According to PET-OMat-S (machine-learned potential), Ag3Co2CuSn2 [Amm2] has a Hill shear modulus of 20.56 GPa, an E_Hill of 57.28 GPa, a ν_VRH of 0.393, an aggregate compressional wave velocity V_P of 3.536 km/s, a polycrystalline transverse sound velocity of 1.484 km/s and a Debye temperature from elastic wave velocities of 196.3 K.
According to PET-OMAD-S (machine-learned potential), AlB4P5 [Cm] (remark: doubtful: the cell isn't fully relaxed) has a Hill shear modulus of 104.6 GPa, an E_Hill of 251.2 GPa, a ν_VRH of 0.201, an estimated Vickers hardness (empirical correlation) of 15.79 GPa, an aggregate compressional wave velocity V_P of 9.865 km/s and a polycrystalline transverse sound velocity of 6.037 km/s.
At the PET-OMAD-S (machine-learned potential) level, AlAs3GaIn [Fdd2] shows a Hill shear modulus of 31.17 GPa, an E_Hill of 79.74 GPa, a Γ-point frequency of the computational cell's topmost phonon branch of 342.6 cm⁻¹ and a ΔE vs. Cm order of 2.972 meV per atom.
According to PBE, ScSi3 [Pm-3m] (on the lattice of ScGa3) has a Hill shear modulus of 25.49 GPa, an E_Hill of 66.37 GPa, an elastic stiffness coefficient c11 of 79.77 GPa, an elastic stiffness coefficient c12 of 43.89 GPa, an elastic stiffness coefficient c44 of 32.25 GPa and a ν_VRH of 0.302.
At the MACE-MPA-0 (machine-learned potential) level, zinc blende GeSi (at 4 GPa) shows a Hill shear modulus of 43.63 GPa, an E_Hill of 114.3 GPa, an elastic stiffness coefficient c11 of 137.5 GPa, an elastic stiffness coefficient c12 of 82.11 GPa and an elastic stiffness coefficient c44 of 59.19 GPa.
At the CHGNet 0.3.0 (machine-learned potential) level, K2NiF4-type Ba2O4Pb shows a Hill shear modulus of 31.95 GPa, an E_Hill of 85.24 GPa, an elastic stiffness coefficient c11 of 136.6 GPa, an elastic stiffness coefficient c12 of 43.79 GPa, an elastic stiffness coefficient c13 of 65.25 GPa and an elastic stiffness coefficient c33 of 154.1 GPa.
At the PBEsol level, Ba2HgO6Te [Fm-3m] shows a Hill shear modulus of 33.29 GPa, an E_Hill of 91.33 GPa, an elastic stiffness coefficient c11 of 150.3 GPa, an elastic stiffness coefficient c12 of 102.7 GPa, an elastic stiffness coefficient c44 of 41.68 GPa and an aggregate compressional wave velocity V_P of 4.611 km/s.
At the PET-OMAD-S (machine-learned potential) level, C4Mo3Ti [C2/m] shows a Hill shear modulus of 152.0 GPa, an E_Hill of 391.4 GPa, a ν_VRH of 0.287, an aggregate compressional wave velocity V_P of 8.024 km/s, a polycrystalline transverse sound velocity of 4.384 km/s and a Debye temperature from elastic wave velocities of 674.0 K.
According to LDA, Ge2Al2Te5 [P-3m1] has a Hill shear modulus of 20.20 GPa, an E_Hill of 51.96 GPa, an elastic stiffness coefficient c11 of 91.89 GPa, an elastic stiffness coefficient c12 of 32.11 GPa, an elastic stiffness coefficient c13 of 22.15 GPa and an elastic stiffness coefficient c33 of 48.94 GPa.
At the rVV10 level, WMoTe4 [Pmma] shows a Hill shear modulus of 27.61 GPa and an E_Hill of 67.45 GPa.
According to MACE-MPA-0 (machine-learned potential), B2 FeRh [Pm-3m] has a Hill shear modulus of 59.65 GPa, an E_Hill of 162.6 GPa, an elastic stiffness coefficient c11 of 229.5 GPa, an elastic stiffness coefficient c12 of 182.4 GPa and an elastic stiffness coefficient c44 of 109.1 GPa. Experimentally, FeRh (Pm-3m) has a Young's modulus of 170 GPa (measured Young's modulus).
According to SevenNet-l3i5 (machine-learned potential), L12 NbZn3 has a Hill shear modulus of 42.03 GPa, an E_Hill of 113.7 GPa, an elastic stiffness coefficient c11 of 163.8 GPa, an elastic stiffness coefficient c12 of 111.2 GPa, an elastic stiffness coefficient c44 of 57.51 GPa and a ν_VRH of 0.353.
According to PET-OMAD-S (machine-learned potential), hcp Rh [P63/mmc] has a Hill shear modulus of 133.4 GPa, an E_Hill of 348.7 GPa, an elastic stiffness coefficient c11 of 513.7 GPa, an elastic stiffness coefficient c12 of 164.9 GPa, an elastic stiffness coefficient c13 of 216.7 GPa and an elastic stiffness coefficient c33 of 477.1 GPa. When Rh (Fm-3m) is measured, the shear modulus is 154.2 GPa (single crystal, Voigt average of elastic constants measured at room temperature). When Rh (fcc, Fm-3m) is measured, the Young's modulus is 378 GPa (293 K, dynamic).
At the SevenNet-l3i5 (machine-learned potential) level, As2Ga2In3Sb3 [Cm] shows a Hill shear modulus of 17.35 GPa, an E_Hill of 45.76 GPa, a ν_VRH of 0.319, an estimated Vickers hardness (empirical correlation) of 2.620 GPa, an aggregate compressional wave velocity V_P of 3.489 km/s and a polycrystalline transverse sound velocity of 1.800 km/s.
At the MACE-MPA-0 (machine-learned potential) level, O4SiTi [P-421m] shows a Hill shear modulus of 151.8 GPa, an E_Hill of 378.4 GPa, an elastic stiffness coefficient c11 of 341.8 GPa, an elastic stiffness coefficient c12 of 177.2 GPa, an elastic stiffness coefficient c13 of 170.0 GPa and an elastic stiffness coefficient c33 of 577.4 GPa.
At the PET-OMat-S (machine-learned potential) level, rock salt HfN shows a Hill shear modulus of 135.1 GPa, an E_Hill of 344.3 GPa, an elastic stiffness coefficient c11 of 521.8 GPa, an elastic stiffness coefficient c12 of 120.9 GPa, an elastic stiffness coefficient c44 of 103.2 GPa and a ν_VRH of 0.275. When it is measured, the shear modulus is 202 GPa (cubic), the Young's modulus is 530 GPa (fcc), the C11 is 679 GPa (295 K, neutron scattering), the C12 is 119 GPa (rock salt), the C44 is 150 GPa (295 K, neutron scattering) and the Poisson's ratio is 0.28 (sound velocity).
At the PBE level, N2OSi2 [Imm2] shows a Hill shear modulus of 88.28 GPa, an E_Hill of 213.4 GPa, a ν_VRH of 0.209, an aggregate compressional wave velocity V_P of 9.409 km/s and a polycrystalline transverse sound velocity of 5.708 km/s. As measured, N2OSi2 (Cmc21) has a shear modulus of 100 GPa (ceramic, extrapolated to zero porosity, MgO additive, ultrasonic phase comparison), a Young's modulus of 220 GPa (ceramic, hot-pressed) and a Poisson's ratio of 0.2 (ceramic, hot pressed with 5 wt% MgO, 99% dense).
According to PET-OMat-S (machine-learned potential), CoGe2Ni3Si2 [Pm] has a Hill shear modulus of 64.67 GPa and an E_Hill of 170.6 GPa.
According to optB88-vdW, MoSe4W [P-6m2] has a Hill shear modulus of 29.92 GPa, an E_Hill of 74.17 GPa, an elastic stiffness coefficient c11 of 171.2 GPa, an elastic stiffness coefficient c12 of 41.33 GPa and an elastic stiffness coefficient c13 of 11.96 GPa.
According to PBE, wurtzite AlN [P63mc] (on the lattice of GaN) has a Hill shear modulus of 113.7 GPa, an E_Hill of 262.7 GPa, an elastic stiffness coefficient c11 of 298.0 GPa, an elastic stiffness coefficient c12 of 61.97 GPa and an elastic stiffness coefficient c13 of 34.69 GPa. As measured, unstrained AlN (P63mc) has a shear modulus of 137 GPa (ceramic, 298 K, hot-pressed), a Young's modulus of 340 GPa, a C11 of 410 GPa, a C12 of 149 GPa and a C13 of 98.9 GPa (single crystal, 300 K).
According to r2SCAN, wurtzite BP has a Hill shear modulus of 175.9 GPa, an E_Hill of 392.7 GPa, an elastic stiffness coefficient c11 of 430.5 GPa, an elastic stiffness coefficient c12 of 57.07 GPa and an elastic stiffness coefficient c13 of 19.60 GPa. Experimentally, BP (F-43m) has a shear modulus of 136 GPa and a Young's modulus of 324 GPa.
At the PET-OMat-S (machine-learned potential) level, FeLaO2S [P4/mmm] shows a Hill shear modulus of 53.98 GPa, an E_Hill of 141.0 GPa, an elastic stiffness coefficient c11 of 217.5 GPa, an elastic stiffness coefficient c12 of 145.1 GPa, an elastic stiffness coefficient c13 of 41.17 GPa and an elastic stiffness coefficient c33 of 216.7 GPa.
At the MACE-MPA-0 (machine-learned potential) level, Ge2PdPt [Pmc21] shows a Hill shear modulus of 42.24 GPa, an E_Hill of 114.2 GPa and an energy difference ΔE with respect to the P4mm phase of -95.60 meV per atom.
According to PET-OMat-S (machine-learned potential), MnSb4 [C2/m] has a Hill shear modulus of 30.49 GPa, an E_Hill of 71.56 GPa, a Γ-point frequency of the computational cell's topmost phonon branch of 251.1 cm⁻¹, a ν_VRH of 0.173, an aggregate compressional wave velocity V_P of 3.394 km/s and a polycrystalline transverse sound velocity of 2.133 km/s.
According to MACE-MPA-0 (machine-learned potential), InLaSeTe [R3m] has a Hill shear modulus of 18.29 GPa, an E_Hill of 45.99 GPa, an elastic stiffness coefficient c11 of 58.37 GPa, an elastic stiffness coefficient c12 of 17.19 GPa, an elastic stiffness coefficient c13 of 20.37 GPa and an elastic stiffness coefficient c33 of 51.47 GPa.
According to MACE-MPA-0 (machine-learned potential), MoPd2NiGe2 [P-4m2] has a Hill shear modulus of 25.98 GPa, an E_Hill of 73.58 GPa, an elastic stiffness coefficient c11 of 163.1 GPa, an elastic stiffness coefficient c12 of 142.7 GPa, an elastic stiffness coefficient c13 of 121.7 GPa and an elastic stiffness coefficient c33 of 228.9 GPa.
According to PET-MAD-S 1.6+D3(BJ) (machine-learned potential), AsBiSe2Te [R3m] has a Hill shear modulus of 16.96 GPa, an E_Hill of 44.13 GPa, an elastic stiffness coefficient c11 of 69.76 GPa, an elastic stiffness coefficient c12 of 35.53 GPa, an elastic stiffness coefficient c13 of 23.58 GPa and an elastic stiffness coefficient c33 of 42.88 GPa.
According to PET-OMat-S (machine-learned potential), Ru3HgC [Pm-3m] has a Hill shear modulus of 111.4 GPa, an E_Hill of 287.1 GPa, an elastic stiffness coefficient c11 of 420.9 GPa, an elastic stiffness coefficient c12 of 130.1 GPa and an elastic stiffness coefficient c44 of 93.09 GPa.
According to MACE-MPA-0 (machine-learned potential), Hf3PtSi4 [Pm] has a Hill shear modulus of 26.67 GPa and an E_Hill of 74.53 GPa.
At the PET-OMat-S (machine-learned potential) level, AsBrZn2 [P3m1] shows a Hill shear modulus of 7.62 GPa, an E_Hill of 19.97 GPa, an elastic stiffness coefficient c11 of 70.22 GPa, an elastic stiffness coefficient c12 of 37.24 GPa, an elastic stiffness coefficient c13 of 3.83 GPa and an elastic stiffness coefficient c33 of 8.91 GPa.
According to r2SCAN, rhombohedral CsGeBr3 [R3m] has a Hill shear modulus of 7.56 GPa, an E_Hill of 18.42 GPa, an elastic stiffness coefficient c11 of 22.58 GPa, an elastic stiffness coefficient c12 of 6.03 GPa and an elastic stiffness coefficient c13 of 6.63 GPa.
At the Stillinger-Weber (force field) level, Zn3SeTe2 [P3m1] shows a Hill shear modulus of 28.29 GPa, an E_Hill of 74.74 GPa, an elastic stiffness coefficient c11 of 114.7 GPa, an elastic stiffness coefficient c12 of 54.27 GPa, an elastic stiffness coefficient c13 of 45.35 GPa and an elastic stiffness coefficient c33 of 107.5 GPa.